DFT results

formula	space group	case	method	remark	result	experiment
TaNb2WGe4 (tantalum niobium tungsten germanide)	R3m	-	DFT (PBE)	-	density 9.719 g/cm³; mean distance to the nearest neighbour 2.587 Å; lattice constant a 3.723 Å; lattice constant c 35.93 Å; mean distance from the Ge site to its 6 nearest neighbours 2.620 Å	-
SiO2	P6222	-	DFT (PBEsol)	-	density 2.400 g/cm³; mean distance to the nearest neighbour 1.617 Å; lattice constant a 5.086 Å; lattice constant c 5.566 Å; shortest distance from Si to another atom 1.617 Å	density = 2.53 g/cm³ (β-quartz, high-temperature form), a = 5.01, c = 5.446 Å (β-quartz)
Cd2SeTe	R3m	-	DFT (r2SCAN)	-	density 5.596 g/cm³; mean distance to the nearest neighbour 2.705 Å; lattice constant a 4.490 Å; lattice constant c 22.00 Å; shortest distance from Cd to another atom 2.655 Å	-
K2ScCuI6	Fm-3m	-	DFT (PBEsol)	-	density 4.365 g/cm³; mean distance to the nearest neighbour 3.038 Å; lattice constant a 11.30 Å; mean distance from the Sc site to its 6 nearest neighbours 2.860 Å	-
PtPdGeSi	Cm	-	DFT (PBEsol)	-	density 10.88 g/cm³; mean distance to the nearest neighbour 2.464 Å; lattice constant a 11.36 Å; lattice constant b 7.139 Å; lattice constant c 8.297 Å; β of the conventional cell 133.1 °	-
SnSiO3	Cm	-	DFT (PBEsol)	-	density 4.840 g/cm³; mean distance to the nearest neighbour 1.798 Å; lattice constant b 2.786 Å; lattice constant c 6.873 Å; β of the conventional cell 91.06 °	-
4H diamond (C)	P6_3/mmc	-	DFT (r2SCAN)	-	density 3.523 g/cm³; mean distance to the nearest neighbour 1.540 Å; lattice constant a 2.512 Å; lattice constant c 8.287 Å; mean distance from the C site to its 4 nearest neighbours 1.543 Å	C (fcc): density = 3.515 g/cm³
Zr3Nb2C5 (zirconium niobium carbide)	I4/mmm	-	DFT (PBE)	-	density 7.023 g/cm³; mean distance to the nearest neighbour 2.270 Å; lattice constant a 3.268 Å; lattice constant c 23.00 Å; mean distance from the Zr site to its 6 nearest neighbours 2.315 Å	-
AgInTe2 (silver indium telluride)	R3m	-	rev-vdW-DF2	-	density 7.167 g/cm³; mean distance to the nearest neighbour 2.890 Å; lattice constant a 4.424 Å; lattice constant c 19.60 Å; mean distance from the In site to its 6 nearest neighbours 2.985 Å	AgInTe2 (chalcopyrite, I-42d): density = 6.12 g/cm³ (X-ray)
CdSbTe3	C2/m	-	PBE+D3(BJ)	-	density 6.244 g/cm³; mean distance to the nearest neighbour 2.802 Å; lattice constant a 7.170 Å; lattice constant b 12.46 Å; lattice constant c 7.712 Å; β of the conventional cell 107.8 °	-
PbGa2ZrO6	R32	-	DFT (PBEsol)	-	density 7.871 g/cm³; mean distance to the nearest neighbour 2.021 Å; lattice constant a 5.449 Å; lattice constant c 13.14 Å; mean distance from the Pb site to its 3 nearest neighbours 2.390 Å	-
Sr2ZrTiO6	P4/mmm	-	DFT (PBE)	-	density 5.063 g/cm³; mean distance to the nearest neighbour 2.157 Å; lattice constant a 4.079 Å; lattice constant c 8.088 Å; mean distance from the Sr site to its 12 nearest neighbours 2.877 Å	-
cubic BaF2	-	-	DFT (PBEsol)	-	density 4.938 g/cm³; mean distance to the nearest neighbour 2.675 Å; lattice constant a 6.178 Å; mean distance from the Ba site to its 8 nearest neighbours 2.675 Å	density = 4.886 g/cm³ (fluorite, 298 K, X-ray density), a = 6.2 Å (cF12)
NaY3S3TeSe	P-6	-	DFT (PBEsol)	-	density 2.926 g/cm³; mean distance to the nearest neighbour 2.618 Å; lattice constant a 9.540 Å; lattice constant c 4.266 Å; mean distance from the Na site to its 3 nearest neighbours 2.592 Å	-
Zr3Ti2N5 (zirconium titanium nitride)	I4/mmm	-	DFT (PBEsol)	-	density 6.673 g/cm³; mean distance to the nearest neighbour 2.173 Å; lattice constant a 3.143 Å; lattice constant c 22.14 Å; mean distance from the Zr site to its 6 nearest neighbours 2.227 Å	-
CePt2Si2 (cerium platinum silicide)	P4/nmm	-	DFT (PBE)	-	density 10.93 g/cm³; mean distance to the nearest neighbour 2.601 Å; lattice constant a 4.257 Å; lattice constant c 9.830 Å; mean distance from the Ce site to its 16 nearest neighbours 3.248 Å	a = 4.25, c = 9.8 Å (powder)
SnGe3S4	Pm	-	DFT (PBEsol)	-	density 4.659 g/cm³; mean distance to the nearest neighbour 2.554 Å; lattice constant a 3.907 Å; lattice constant b 7.698 Å; lattice constant c 5.511 Å; β of the conventional cell 91.63 °	-
Pb3Si	P-4m2	-	DFT (PBEsol)	-	density 7.682 g/cm³; mean distance to the nearest neighbour 2.783 Å; lattice constant a 4.561 Å; lattice constant c 6.749 Å; mean distance from the Pb site to its 4 nearest neighbours 2.880 Å	-
HfZrPtAl	F-43m	-	DFT (PBEsol)	-	density 11.58 g/cm³; mean distance to the nearest neighbour 2.840 Å; lattice constant a 6.558 Å; mean distance from the Pt site to its 8 nearest neighbours 2.840 Å	-
V6GeSi	Pm-3	+0.5% uniaxial strain along [001]	DFT (PBE)	-	density 6.356 g/cm³; mean distance to the nearest neighbour 2.389 Å; shortest distance from V to its first shell of neighbours 2.288 Å; longest distance from V to its first shell of neighbours 2.911 Å; mean transverse strain -0.169 %	-
ReFeNi2 intermetallic	Pmmm	-	DFT (PBEsol)	not the ground state	density 12.91 g/cm³; mean distance to the nearest neighbour 2.464 Å; lattice constant a 2.532 Å; lattice constant b 3.677 Å; lattice constant c 4.966 Å; mean distance from the Re site to its 12 nearest neighbours 2.545 Å	-
CdSnO2 (cadmium tin oxide)	P4/nmm	-	PBE+D3(BJ)	-	density 6.742 g/cm³; mean distance to the nearest neighbour 2.232 Å; lattice constant a 4.043 Å; lattice constant c 7.930 Å; mean distance from the Cd site to its 4 nearest neighbours 2.213 Å	-
AgDyO2 (silver dysprosium oxide)	I4_1/amd	-	DFT (PBE)	-	density 8.469 g/cm³; mean distance to the nearest neighbour 2.334 Å; lattice constant a 4.572 Å; lattice constant c 11.34 Å; mean distance from the Dy site to its 6 nearest neighbours 2.338 Å	-
CoSi2 (cobalt silicide)	P6/mmm	-	DFT (PBE)	-	density 5.095 g/cm³; mean distance to the nearest neighbour 2.435 Å; lattice constant a 4.168 Å; lattice constant c 2.493 Å; shortest distance from Co to another atom 2.493 Å	CoSi2 (Fm-3m): density = 4.9 g/cm³ (300 K)